Calculated properties

CoIr3In8 (space group P422) was studied in MACE-MPA-0 (machine-learned potential), where its modulus of rigidity (Hill average) equals 40.22 GPa, its isotropic Young's modulus in the Voigt–Reuss–Hill (VRH) scheme equals 101.4 GPa, its Γ-point frequency of the computational cell's topmost phonon branch equals 173.1 cm-1, its E_mix (ref. IrIn2 and CoIn2, both I4/mcm) equals -2.552 meV per atom, its Poisson's ratio from the Hill-averaged bulk and shear moduli equals 0.260 and its longitudinal acoustic velocity (polycrystalline average) equals 3.425 km s⁻¹.
Sr4SiGeO8 (space group Cmmm) was studied in MACE-MPA-0 (machine-learned potential), where its modulus of rigidity (Hill average) equals 77.43 GPa, its isotropic Young's modulus in the Voigt–Reuss–Hill (VRH) scheme equals 191.7 GPa, its Γ-point frequency of the computational cell's topmost phonon branch equals 716.5 cm-1, its E_mix (ref. Sr2SiO4 and Sr2GeO4, both I4/mmm) equals -1.631 meV per atom, its Poisson's ratio from the Hill-averaged bulk and shear moduli equals 0.237 and its longitudinal acoustic velocity (polycrystalline average) equals 6.499 km s⁻¹.
MgBe2Hg9S6Te6 (space group Cm) was studied in PET-OMat-S (machine-learned potential), where its modulus of rigidity (Hill average) equals 15.40 GPa, its isotropic Young's modulus in the Voigt–Reuss–Hill (VRH) scheme equals 41.14 GPa, its Γ-point frequency of the computational cell's topmost phonon branch equals 541.9 cm-1, its E_mix (ref. BeHg3S2Te2 and MgHg3S2Te2, both R3m) equals -6.059 meV per atom, its Poisson's ratio from the Hill-averaged bulk and shear moduli equals 0.336 and its longitudinal acoustic velocity (polycrystalline average) equals 3.052 km s⁻¹.
Within SevenNet-l3i5 (machine-learned potential), RuPt5Ag4Cu4 (space group P1) is found to have a modulus of rigidity (Hill average) of 41.04 GPa, an isotropic Young's modulus in the Voigt–Reuss–Hill (VRH) scheme of 113.5 GPa, a Γ-point frequency of the computational cell's topmost phonon branch of 202.0 cm-1, an E_mix (ref. Pt3Ag2Cu2 and Ru3Ag2Cu2, both C2/m) of 8.999 meV per atom, a Poisson's ratio from the Hill-averaged bulk and shear moduli of 0.382 and a longitudinal acoustic velocity (polycrystalline average) of 3.950 km s⁻¹.
Within SevenNet-0 (machine-learned potential), Ti8MnFe5Pd2 (space group I4/mmm) is found to have a modulus of rigidity (Hill average) of 36.92 GPa, an isotropic Young's modulus in the Voigt–Reuss–Hill (VRH) scheme of 103.5 GPa, a Γ-point frequency of the computational cell's topmost phonon branch of 291.9 cm-1, an E_mix (ref. Ti4Mn3Pd and Ti4Fe3Pd, both P4/mmm) of -14.91 meV per atom, a Poisson's ratio from the Hill-averaged bulk and shear moduli of 0.401 and a longitudinal acoustic velocity (polycrystalline average) of 5.637 km s⁻¹.
cubic BaF2 was studied in HSE, where its modulus of rigidity (Hill average) equals 25.65 GPa, its isotropic Young's modulus in the Voigt–Reuss–Hill (VRH) scheme equals 67.00 GPa, its second-order elastic constant C11 equals 92.42 GPa, its second-order elastic constant C12 equals 40.11 GPa, its second-order elastic constant C44 equals 25.32 GPa and its Poisson's ratio from the Hill-averaged bulk and shear moduli equals 0.306. Experimentally, BaF2 (Fm-3m) has a shear modulus of 25.1 GPa (fluorite), a Young's modulus of 65 GPa, a C11 of 89.1 GPa (single crystal, 300 K, adiabatic), a C12 of 41.57 GPa (single crystal, 298 K), a C44 of 25.68 GPa (single crystal, 298 K) and a Poisson's ratio of 0.309 (298 K, Hill average of single-crystal elastic constants).
Within GGA-PBEsol, Ba3ZrFe2O9 (space group P-3m1) is found to have a modulus of rigidity (Hill average) of 90.74 GPa, an isotropic Young's modulus in the Voigt–Reuss–Hill (VRH) scheme of 228.0 GPa, a second-order elastic constant C11 of 283.4 GPa, a second-order elastic constant C12 of 96.05 GPa, a second-order elastic constant C13 of 86.53 GPa and a second-order elastic constant C33 of 297.8 GPa.
Within r²SCAN, Al2SnTe (space group I-42d) is found to have a modulus of rigidity (Hill average) of 26.44 GPa, an isotropic Young's modulus in the Voigt–Reuss–Hill (VRH) scheme of 66.77 GPa, a second-order elastic constant C11 of 70.52 GPa, a second-order elastic constant C12 of 36.23 GPa, a second-order elastic constant C13 of 33.85 GPa and a second-order elastic constant C33 of 72.78 GPa.
ordered InTe0.5S2.5 (space group P1) was studied in SevenNet-l3i5+D3(BJ) (machine-learned potential), where its modulus of rigidity (Hill average) equals 9.10 GPa, its isotropic Young's modulus in the Voigt–Reuss–Hill (VRH) scheme equals 24.36 GPa, its Poisson's ratio from the Hill-averaged bulk and shear moduli equals 0.339, its longitudinal acoustic velocity (polycrystalline average) equals 3.077 km s⁻¹, its transverse sound velocity vt of the polycrystalline aggregate equals 1.520 km s⁻¹ and its Debye temperature (elastic) equals 168.8 K.
BaMnP2Se8 (space group P-3) was studied in SevenNet-l3i5 (machine-learned potential), where its modulus of rigidity (Hill average) equals 7.64 GPa, its isotropic Young's modulus in the Voigt–Reuss–Hill (VRH) scheme equals 17.05 GPa, its second-order elastic constant C11 equals 21.68 GPa, its second-order elastic constant C12 equals 3.42 GPa, its second-order elastic constant C13 equals 0.43 GPa and its second-order elastic constant C33 equals 15.88 GPa.
InN (space group P4_2/mnm) was studied in r²SCAN, where its modulus of rigidity (Hill average) equals 47.45 GPa, its isotropic Young's modulus in the Voigt–Reuss–Hill (VRH) scheme equals 126.9 GPa, its second-order elastic constant C11 equals 165.9 GPa, its second-order elastic constant C12 equals 98.66 GPa, its second-order elastic constant C13 equals 104.0 GPa and its second-order elastic constant C33 equals 244.4 GPa.
ZnGa2Po4 (space group I-42m) was studied in PET-MAD-S 1.6 (machine-learned potential), where its modulus of rigidity (Hill average) equals 17.75 GPa, its isotropic Young's modulus in the Voigt–Reuss–Hill (VRH) scheme equals 45.08 GPa, its second-order elastic constant C11 equals 49.19 GPa, its second-order elastic constant C12 equals 27.51 GPa, its second-order elastic constant C13 equals 24.08 GPa and its second-order elastic constant C33 equals 44.70 GPa.
Mn3Ga2Al (space group Cmmm) was studied in PET-OMat-S (machine-learned potential), where its modulus of rigidity (Hill average) equals 73.23 GPa, its isotropic Young's modulus in the Voigt–Reuss–Hill (VRH) scheme equals 181.2 GPa, its Poisson's ratio from the Hill-averaged bulk and shear moduli equals 0.237, its longitudinal acoustic velocity (polycrystalline average) equals 5.551 km s⁻¹, its transverse sound velocity vt of the polycrystalline aggregate equals 3.258 km s⁻¹ and its Debye temperature (elastic) equals 454.0 K.
Within MACE-MPA-0 (machine-learned potential), MnIr2Al4 (space group R-3m) is found to have a modulus of rigidity (Hill average) of 74.47 GPa, an isotropic Young's modulus in the Voigt–Reuss–Hill (VRH) scheme of 193.0 GPa, a second-order elastic constant C11 of 280.3 GPa, a second-order elastic constant C12 of 118.8 GPa, a second-order elastic constant C13 of 82.58 GPa and a second-order elastic constant C33 of 292.1 GPa.
Within SevenNet-0 (machine-learned potential), CuO (space group P42/mmc) is found to have a modulus of rigidity (Hill average) of 13.22 GPa, an isotropic Young's modulus in the Voigt–Reuss–Hill (VRH) scheme of 38.43 GPa, a second-order elastic constant C11 of 165.9 GPa, a second-order elastic constant C12 of 92.96 GPa, a second-order elastic constant C13 of 123.0 GPa and a second-order elastic constant C33 of 306.6 GPa. When CuO (C2/c) is measured, the shear modulus is 47 GPa (polycrystal, measured elastic data extrapolated to full density) and the Young's modulus is 125 GPa (polycrystal, measured elastic data extrapolated to full density).
Within HSE, Ga2SiSe (space group I-42d) is found to have a modulus of rigidity (Hill average) of 37.87 GPa, an isotropic Young's modulus in the Voigt–Reuss–Hill (VRH) scheme of 94.59 GPa, a second-order elastic constant C11 of 95.57 GPa, a second-order elastic constant C12 of 47.04 GPa, a second-order elastic constant C13 of 44.21 GPa and a second-order elastic constant C33 of 103.4 GPa.
InAl3P2Sb2 (space group C2) was studied in PET-OMAD-S (machine-learned potential), where its modulus of rigidity (Hill average) equals 30.62 GPa, its isotropic Young's modulus in the Voigt–Reuss–Hill (VRH) scheme equals 78.82 GPa, its Γ-point frequency of the computational cell's topmost phonon branch equals 418.5 cm-1, its Poisson's ratio from the Hill-averaged bulk and shear moduli equals 0.287, its calculated Vickers hardness (empirical relation) equals 4.624 GPa and its longitudinal acoustic velocity (polycrystalline average) equals 5.009 km s⁻¹.
SrCa3Pt (space group Pm-3m) was studied in MACE-MPA-0 (machine-learned potential), where its modulus of rigidity (Hill average) equals 14.36 GPa, its isotropic Young's modulus in the Voigt–Reuss–Hill (VRH) scheme equals 36.80 GPa, its second-order elastic constant C11 equals 56.00 GPa, its second-order elastic constant C12 equals 14.16 GPa, its second-order elastic constant C44 equals 11.11 GPa and its Poisson's ratio from the Hill-averaged bulk and shear moduli equals 0.282.
Within EAM (force field), L10 FeNi (space group P4/mmm) is found to have a modulus of rigidity (Hill average) of 155.8 GPa, an isotropic Young's modulus in the Voigt–Reuss–Hill (VRH) scheme of 406.1 GPa, a Poisson's ratio from the Hill-averaged bulk and shear moduli of 0.303, a longitudinal acoustic velocity (polycrystalline average) of 7.741 km s⁻¹, a transverse sound velocity vt of the polycrystalline aggregate of 4.111 km s⁻¹ and a Debye temperature (elastic) of 628.3 K. Experiment gives FeNi (alloy, Fm-3m) a Debye temperature of 419 K (from elastic constants, from low-temperature single-crystal elastic constants).
Within PET-MAD-S 1.6 (machine-learned potential), ScRuIn (space group P-62m) is found to have a modulus of rigidity (Hill average) of 20.55 GPa, an isotropic Young's modulus in the Voigt–Reuss–Hill (VRH) scheme of 58.20 GPa, a second-order elastic constant C11 of 146.6 GPa, a second-order elastic constant C12 of 132.5 GPa, a second-order elastic constant C13 of 88.82 GPa and a second-order elastic constant C33 of 137.9 GPa.
BeZnS2 (space group Pna2_1) was studied in PET-OMAD-S (machine-learned potential), where its modulus of rigidity (Hill average) equals 45.83 GPa, its isotropic Young's modulus in the Voigt–Reuss–Hill (VRH) scheme equals 116.2 GPa, its Poisson's ratio from the Hill-averaged bulk and shear moduli equals 0.268, its longitudinal acoustic velocity (polycrystalline average) equals 6.443 km s⁻¹, its transverse sound velocity vt of the polycrystalline aggregate equals 3.626 km s⁻¹ and its Debye temperature (elastic) equals 471.8 K.
W6Nb5MoPt4 (space group I-42m) was studied in PET-OMAD-S (machine-learned potential) (remark: doubtful: it relaxed to a cell whose proportions differ from the given one's by over 8%), where its modulus of rigidity (Hill average) equals 74.41 GPa, its isotropic Young's modulus in the Voigt–Reuss–Hill (VRH) scheme equals 203.2 GPa, its Γ-point frequency of the computational cell's topmost phonon branch equals 227.5 cm-1, its E_mix (ref. W3Mo3Pt2 and W3Nb3Pt2, both P-4m2) equals -5.797 meV per atom, its Poisson's ratio from the Hill-averaged bulk and shear moduli equals 0.365 and its longitudinal acoustic velocity (polycrystalline average) equals 4.704 km s⁻¹.
Within PET-OMAD-S (machine-learned potential), Sc4HfAl2 (space group R-3m) is found to have a modulus of rigidity (Hill average) of 36.09 GPa, an isotropic Young's modulus in the Voigt–Reuss–Hill (VRH) scheme of 92.95 GPa, a second-order elastic constant C11 of 137.2 GPa, a second-order elastic constant C12 of 47.94 GPa, a second-order elastic constant C13 of 29.60 GPa and a second-order elastic constant C33 of 168.6 GPa.
Within PET-MAD-S 1.6 (machine-learned potential), Zn6S2TeSe3 (space group P1) is found to have a modulus of rigidity (Hill average) of 30.00 GPa, an isotropic Young's modulus in the Voigt–Reuss–Hill (VRH) scheme of 77.47 GPa, a Γ-point frequency of the computational cell's topmost phonon branch of 302.6 cm-1, an E_mix (ref. Zn3SSe2 and Zn3STe2, both Cc) of 8.438 meV per atom, a Poisson's ratio from the Hill-averaged bulk and shear moduli of 0.291 and a longitudinal acoustic velocity (polycrystalline average) of 4.493 km s⁻¹.
Na2ThP2 (space group P-3m1) was studied in GGA-PBEsol, where its modulus of rigidity (Hill average) equals 31.28 GPa, its isotropic Young's modulus in the Voigt–Reuss–Hill (VRH) scheme equals 77.55 GPa, its second-order elastic constant C11 equals 109.2 GPa, its second-order elastic constant C12 equals 33.02 GPa and its second-order elastic constant C13 equals 30.01 GPa.
Ti3Nb2MoSi2 (space group C2) was studied in PET-MAD-S 1.6 (machine-learned potential), where its modulus of rigidity (Hill average) equals 75.38 GPa, its isotropic Young's modulus in the Voigt–Reuss–Hill (VRH) scheme equals 193.2 GPa, its Γ-point frequency of the computational cell's topmost phonon branch equals 307.1 cm-1, its E_mix (ref. Nb5MoSi2 and Ti5MoSi2, both P-4m2) equals -31.22 meV per atom, its Poisson's ratio from the Hill-averaged bulk and shear moduli equals 0.281 and its longitudinal acoustic velocity (polycrystalline average) equals 6.200 km s⁻¹.
YSc2Pd4In (space group R-3m) was studied in MACE-MPA-0 (machine-learned potential), where its modulus of rigidity (Hill average) equals 26.85 GPa, its isotropic Young's modulus in the Voigt–Reuss–Hill (VRH) scheme equals 73.40 GPa, its second-order elastic constant C11 equals 141.4 GPa, its second-order elastic constant C12 equals 77.21 GPa, its second-order elastic constant C13 equals 64.50 GPa and its second-order elastic constant C33 equals 133.6 GPa.
Within PET-OMat-S (machine-learned potential), SrTe3 (space group P-42_1m) is found to have a modulus of rigidity (Hill average) of 15.89 GPa, an isotropic Young's modulus in the Voigt–Reuss–Hill (VRH) scheme of 41.16 GPa, a second-order elastic constant C11 of 44.88 GPa, a second-order elastic constant C12 of 33.13 GPa, a second-order elastic constant C13 of 21.17 GPa and a second-order elastic constant C33 of 61.14 GPa.
Ag2HgSI2 (space group Cmc2_1) was studied in PET-OMat-S (machine-learned potential), where its modulus of rigidity (Hill average) equals 6.23 GPa, its isotropic Young's modulus in the Voigt–Reuss–Hill (VRH) scheme equals 16.95 GPa, its Poisson's ratio from the Hill-averaged bulk and shear moduli equals 0.360, its longitudinal acoustic velocity (polycrystalline average) equals 2.200 km s⁻¹, its transverse sound velocity vt of the polycrystalline aggregate equals 1.027 km s⁻¹ and its Debye temperature (elastic) equals 107.4 K.
SrYAuSe2S (space group Pm) was studied in PET-OMAD-S (machine-learned potential), where its modulus of rigidity (Hill average) equals 25.75 GPa, its isotropic Young's modulus in the Voigt–Reuss–Hill (VRH) scheme equals 66.01 GPa, its Γ-point frequency of the computational cell's topmost phonon branch equals 251.0 cm-1, its Poisson's ratio from the Hill-averaged bulk and shear moduli equals 0.281, its longitudinal acoustic velocity (polycrystalline average) equals 3.646 km s⁻¹ and its transverse sound velocity vt of the polycrystalline aggregate equals 2.011 km s⁻¹.
Within MEAM (force field), Cr16CoNi (space group C2/m) is found to have a modulus of rigidity (Hill average) of 113.0 GPa, an isotropic Young's modulus in the Voigt–Reuss–Hill (VRH) scheme of 282.9 GPa, a Γ-point frequency of the computational cell's topmost phonon branch of 306.7 cm-1, an E_mix (ref. Cr8Co and Cr8Ni, both I4/mmm) of -6.417 meV per atom, a Poisson's ratio from the Hill-averaged bulk and shear moduli of 0.252 and a longitudinal acoustic velocity (polycrystalline average) of 6.769 km s⁻¹.
Within MACE-MPA-0 (machine-learned potential), MgPb6S7 (space group C2/m) is found to have a modulus of rigidity (Hill average) of 20.53 GPa, an isotropic Young's modulus in the Voigt–Reuss–Hill (VRH) scheme of 53.11 GPa, a Poisson's ratio from the Hill-averaged bulk and shear moduli of 0.293, a longitudinal acoustic velocity (polycrystalline average) of 3.222 km s⁻¹, a transverse sound velocity vt of the polycrystalline aggregate of 1.742 km s⁻¹ and a Debye temperature (elastic) of 195.0 K.